| compound | symmetry | system | method | remark | result | expt. |
|---|---|---|---|---|---|---|
| tantalum ditelluride | R-3m | -3% uniaxial deformation along [11-20] | PBE+D3(BJ) | without LO-TO splitting | highest optical phonon frequency at Γ 223 cm-1 | - |
| C5Nb2Ta3 | C2/m | - | MACE-MPA-0 (machine-learned potential) | - | lowest optical phonon frequency at Γ (imaginary shown as negative) 97.16 cm-1 | - |
| Bi4CdSnTe8 | - | two-dimensional (2D) nanosheet | HSE06@PBE | - | calculated minimum direct band gap 0.737 eV | - |
| antiperovskite InLa3N | - | biaxially strained by -2% in the (001) plane | LDA | - | DOS near EF (about ±0.2 eV) 0.527 states/eV per atom | - |
| ErO2S2Ta | R-3m | - | SevenNet-0 (machine-learned potential) | - | formation enthalpy -1.93 eV per atom | - |
| HgPbSTe | R3m | - | r2SCAN | - | mean atomic volume 28.8 Å3/atom | - |
| trigonal tellurium | - | -1.5% uniaxial deformation along [11-20] | PBEsol | - | mean atomic volume 31.8 Å3/atom | unstrained Te (P3121): volume 33.94 Å³/atom (diffraction) |
| zinc-blende gallium antimonide | F-43m | biaxially strained by +0.75% in the (110) plane | PET-OMat-S+D3(BJ) (machine-learned potential) | without LO-TO splitting | highest optical phonon frequency at Γ 220 cm-1 | unstrained GaSb (zinc blende, F-43m): highest zone-centre phonon 225.6 cm⁻¹ (Raman scattering) |